Computed values

The neutral zinc vacancy in a sheet of Pb1 Te2 Zn1 (supercell size: 36 atoms) was studied in r²SCAN (remark: doubtful), where its workfunction equals 5.7 eV.
Lanthanum substituting for barium (14-fold site) in Al3 Ba3 Ga2 (P6$_{3}$/mmc) (1 out of 12) was studied in HSE06 (remark: doubtful: it includes the strain energy of another functional's geometry), where its energy of substitution equals -0.7 eV.
Within HSE06, nitrogen substituting for oxygen in I1 K1 O6 Pt1 (P312) (1 out of 18) is found to have a unit cell dimension a of 5.167 Å, a lattice constant c of 6.097 Å, a ⟨d⟩ from the doped site to its 2 NNs of 1.981 Å and a relative change in volume per atom of 0.805 %.
Within r²SCAN, the Nb3 Ni2 (110) surface (I4/mmm) (t$_{film}$ = 4.5 Å) is found to have an average DOS within approximately ±0.2 eV of the Fermi level of 1.153 states/eV per atom.
FeAl (Pm-3m) was studied in vdW-DF-cx+SOC, where its average DOS within approximately ±0.4 eV of the Fermi level equals 1.178 states/eV per atom, its highest spin moment of any atom equals 0.722 μB and its largest magnitude of the atomic orbital moment μ$_{L}$ equals 0.041 μB. As measured, it has an ordered moment of 0 μB (for Fe).
Within r²SCAN+D3(BJ), a nanosheet of I1 O1 Sc1 (C2/m) (2-layer-thick film) is found to have an IP of 6.0 eV.
Within BEEF-vdW, Zn substituting for Hg (next to 2 Se and 2 Te) in CdHgSeTe (P2) (1 in 6) is found to have a calculated largest gap near E$_{F}$ of 0.324 eV and a calculated HOMO-LUMO gap of 0.324 eV.
Within r²SCAN+SOC, the neutral gold self-interstitial in Au1 Sr2 Zn3 (Fmmm) (supercell size: 36 atoms, reference: pure elements) (remark: doubtful: it includes the strain energy of another functional's geometry) is found to have an E$_{form}$ of 0.2 eV.